First-principles data

Ru6Gd2BC (space group Fm-3m) by r2SCAN → maximum atomic magnetic moment μ_max 7.03 Bohr magnetons, saturation magnetisation μ_0M_s 1.13 T, abs((N_↑ − N_↓)/(N_↑ + N_↓)) at E_F 5 %, E(lowest non-FM order) − E(FM) 4 meV per magnetic atom
cubic perovskite HfEuO3 by r2SCAN+rVV10 → maximum atomic magnetic moment μ_max 6.88 Bohr magnetons, saturation magnetisation μ_0M_s 1.18 T, E(lowest non-FM order) − E(FM) 3 meV per magnetic atom
MnK2OF4 (space group P4/mmm) by r2SCANh → maximum atomic magnetic moment μ_max 2.35 Bohr magnetons, saturation magnetisation μ_0M_s 0.00 T, E(lowest non-FM order) − E(FM) -115 meV per magnetic atom
Zn4MnMg (space group F-43m) by r2SCAN → maximum atomic magnetic moment μ_max 4.12 Bohr magnetons, saturation magnetisation μ_0M_s 0.00 T, abs((N_↑ − N_↓)/(N_↑ + N_↓)) at E_F 0.0 %, E(lowest non-FM order) − E(FM) -83 meV per magnetic atom
Co6Fe3Pr2Si9 (space group I4/mmm) by r2SCAN (remark: 4f moments left out; the magnetic order is undecided) → maximum atomic magnetic moment μ_max 0.61 Bohr magnetons, saturation magnetisation μ_0M_s 0.06 T, abs((N_↑ − N_↓)/(N_↑ + N_↓)) at E_F 16 %, E(lowest non-FM order) − E(FM) -2 meV per magnetic atom
AlCrB2O6 (space group R-3) by r2SCAN+U (remark: the magnetic order is undecided) → maximum atomic magnetic moment μ_max 2.49 Bohr magnetons, saturation magnetisation μ_0M_s 0.42 T, E(lowest non-FM order) − E(FM) 0.0 meV per magnetic atom
LiTaCo2H6 (space group Fm-3m) by r2SCAN → maximum atomic magnetic moment μ_max 0.11 Bohr magnetons, saturation magnetisation μ_0M_s 0.04 T, abs((N_↑ − N_↓)/(N_↑ + N_↓)) at E_F 17 %, E(lowest non-FM order) − E(FM) 3 meV per magnetic atom
Co3P (space group Cmcm) by r2SCAN → maximum atomic magnetic moment μ_max 1.57 Bohr magnetons, saturation magnetisation μ_0M_s 0.00 T, abs((N_↑ − N_↓)/(N_↑ + N_↓)) at E_F 0.0 %, E(lowest non-FM order) − E(FM) -7 meV per magnetic atom
LaCrS3 (space group Pnma) by r2SCAN → maximum atomic magnetic moment μ_max 2.72 Bohr magnetons, saturation magnetisation μ_0M_s 0.00 T, E(lowest non-FM order) − E(FM) -3.9 meV per magnetic atom
Cr2ScAsO8 (space group Imm2) by r2SCAN → maximum atomic magnetic moment μ_max 1.83 Bohr magnetons, saturation magnetisation μ_0M_s 0.39 T, abs((N_↑ − N_↓)/(N_↑ + N_↓)) at E_F 100 %, E(lowest non-FM order) − E(FM) 15 meV per magnetic atom
Mn3Tl2Se4 (space group P42/mcm) by r2SCAN → maximum atomic magnetic moment μ_max 4.18 Bohr magnetons, saturation magnetisation μ_0M_s 0.00 T, E(lowest non-FM order) − E(FM) -324 meV per magnetic atom
GdCsO2 (space group P63/mmc) by r2SCAN → maximum atomic magnetic moment μ_max 6.87 Bohr magnetons, saturation magnetisation μ_0M_s 0.00 T, E(lowest non-FM order) − E(FM) -4 meV per magnetic atom
ScCoH4 (space group Cmcm) by r2SCAN → maximum atomic magnetic moment μ_max 1.01 Bohr magnetons, saturation magnetisation μ_0M_s 0.00 T, abs((N_↑ − N_↓)/(N_↑ + N_↓)) at E_F 0.0 %, E(lowest non-FM order) − E(FM) -61 meV per magnetic atom
Cu2PbBaF8 (space group I422) by r2SCAN → maximum atomic magnetic moment μ_max 0.75 Bohr magnetons, saturation magnetisation μ_0M_s 0.00 T, E(lowest non-FM order) − E(FM) -1 meV per magnetic atom
Co2MnAs (space group Cmcm) by r2SCAN → maximum atomic magnetic moment μ_max 3.82 Bohr magnetons, saturation magnetisation μ_0M_s 0.00 T, abs((N_↑ − N_↓)/(N_↑ + N_↓)) at E_F 0.0 %, E(lowest non-FM order) − E(FM) -23 meV per magnetic atom
BaFe2(PO4)2 (space group R-3) by r2SCAN+U → maximum atomic magnetic moment μ_max 3.48 Bohr magnetons, saturation magnetisation μ_0M_s 0.00 T, E(lowest non-FM order) − E(FM) -400 meV per magnetic atom [expt.: ordered moment 5 μB (for Fe, powder neutron diffraction)]
Os2InO6 (space group P42/mnm) by r2SCAN → maximum atomic magnetic moment μ_max 0.90 Bohr magnetons, saturation magnetisation μ_0M_s 0.00 T, abs((N_↑ − N_↓)/(N_↑ + N_↓)) at E_F 0.0 %, E(lowest non-FM order) − E(FM) -122 meV per magnetic atom
Mg2CoNi3 (space group P63/mmc) by PBE → maximum atomic magnetic moment μ_max 1.29 Bohr magnetons, saturation magnetisation μ_0M_s 0.29 T, abs((N_↑ − N_↓)/(N_↑ + N_↓)) at E_F 34 %, E(lowest non-FM order) − E(FM) 19 meV per magnetic atom
CoSrGe (space group Pnma) by r2SCAN → maximum atomic magnetic moment μ_max 1.71 Bohr magnetons, saturation magnetisation μ_0M_s 0.00 T, E(lowest non-FM order) − E(FM) -50 meV per magnetic atom
Eu4H3Cl5 (space group P-42m) by PBE → maximum atomic magnetic moment μ_max 6.68 Bohr magnetons, saturation magnetisation μ_0M_s 1.29 T, E(lowest non-FM order) − E(FM) 1 meV per magnetic atom
UTh3O8 (space group R-3m) by r2SCAN → maximum atomic magnetic moment μ_max 1.72 Bohr magnetons, saturation magnetisation μ_0M_s 0.13 T, E(lowest non-FM order) − E(FM) 2 meV per magnetic atom
FeTaB (space group P-62m) by r2SCAN (remark: the magnetic order is undecided) → maximum atomic magnetic moment μ_max 1.56 Bohr magnetons, saturation magnetisation μ_0M_s 0.00 T, abs((N_↑ − N_↓)/(N_↑ + N_↓)) at E_F 0.0 %, E(lowest non-FM order) − E(FM) -107.8 meV per magnetic atom
Pt5Gd (space group P6/mmm) by r2SCAN → maximum atomic magnetic moment μ_max 7.02 Bohr magnetons, saturation magnetisation μ_0M_s 0.75 T, abs((N_↑ − N_↓)/(N_↑ + N_↓)) at E_F 3 %, E(lowest non-FM order) − E(FM) 1 meV per magnetic atom
WVO2Cl4 (space group C2/c) by r2SCAN+U (remark: the magnetic order is undecided) → maximum atomic magnetic moment μ_max 1.43 Bohr magnetons, saturation magnetisation μ_0M_s 0.00 T, E(lowest non-FM order) − E(FM) -0.9 meV per magnetic atom